Computed values

vdW-DF-C09 predicts that TaNbO4 in Pmmm (+2.4% uniaxial strain along [010], other dimensions held) has a density of states within about 0.4 eV of the Fermi level of 0.409 states/eV per atom. LDA gives Sc8P3I3 in C2/m a density of states within about 0.4 eV of the Fermi level of 0.852 states/eV per atom. PBE gives a two-dimensional (2D) nanosheet of tantalum diselenide (TaSe2) a density of states within about 0.2 eV of the Fermi level of 0.594 states/eV per atom and a mean in-plane Young's modulus of the sheet of 76.23 N/m. HSE06 gives Ga4Al2P5As in Pmm2 a theoretical band gap of 2.11 eV. LAK predicts that Cr5Te8 in P-3m1 has a net moment of 1.11 μB per atom. In experiments on CrTe1.6 (alloy, C2/m), the saturation moment per atom is 0.9231 μB (saturation magnetization). r2SCAN+rVV10 predicts that VMoSe3S in P3m1 (remark: doubtful: it includes the strain energy of another functional's geometry) has an energy of formation of -0.86 eV per atom. MACE-MPA-0 (machine-learned potential) gives PtNiGa2 in P4/mmm (+2.4% biaxial strain in the (001) plane, other dimensions held) (remark: doubtful: it relaxed to a cell whose proportions differ from the given one's by over 8%) an energy relative to the unstrained cell of 14.18 meV/atom and a mean in-plane stress, positive in tension of 6.406 GPa. RPBE predicts that Sr2HfSnO6 in P4/m has a volume of 14.2 Å³ per atom.